First-principles data

At the PBE+D3(BJ) level, molybdenum sulfide selenide (MoSeS) (space group P6̄m2) shows a volume of 18.5 Å³ per atom. At the GGA-PBE level, WTiV2O8 (space group P2/m) (at 8 GPa) shows a volume of 10.3 Å³ per atom. At the PET-MAD-S 1.6 (machine-learned potential) level, Al₄NPAs₂ (space group R3m) shows a volume of 18.9 Å³ per atom. According to GGA-PBE, LuGa2AlO6 (space group Cm) (at 3 GPa) has a volume of 11.8 Å³ per atom. According to PET-MAD-S 1.6 (machine-learned potential), W₆BaO₁₈ (space group P6mm) has a volume of 14.3 Å³ per atom. At the PET-OMat-S (machine-learned potential) level, indium suboxide (In₂O) (space group Pn3̄m) shows a volume of 22.8 Å³ per atom. At the vdW-DF2 level, SiO2 (space group Pna21) (+3% biaxial strain in the (001) plane) shows a volume of 14.9 Å³ per atom. Measurements on unstrained SiO2 (P3121) find a volume of 12.58 Å³/atom (diffraction). At the LDA level, Mg2Zn4SSe5 (space group P3m1) (-0.8% biaxial strain in the (0001) plane) shows a volume of 22.7 Å³ per atom. According to GFN1-xTB (tight binding), AlGa₃P₄ (space group Amm2) (P = 1.5 GPa) has a volume of 21.8 Å³ per atom. According to rev-vdW-DF2, ReSnSTe₃ (space group P3m1) has a volume of 24.9 Å³ per atom. According to PBE+D3(BJ), MoWNb₂S₈ (space group P3m1) has a volume of 18.0 Å³ per atom. According to PBE+U, Zn₇Co₂CdO₁₀ (space group P3m1) has a volume of 12.8 Å³ per atom. At the MACE-MPA-0+D3(BJ) (machine-learned potential) level, Mg3CdO4 (space group Pm-3m) (-0.5% biaxial strain in the (111) plane) shows a volume of 10.6 Å³ per atom. At the PET-OMAD-S+D3(BJ) (machine-learned potential) level, TiBa₃O₅ (space group I4/mcm) (-1% equibiaxial strain in (110)) shows a volume of 16.5 Å³ per atom. At the PET-OMAD-S (machine-learned potential) level, AlGaP₂ (space group P3m1) (under uniaxial strain of +2% in the [11̄00] direction) shows a volume of 20.5 Å³ per atom. According to GGA-PBEsol, PtNi3Si4 (space group Pm) (-0.5% biaxial strain in the (001) plane) has a volume of 12.5 Å³ per atom.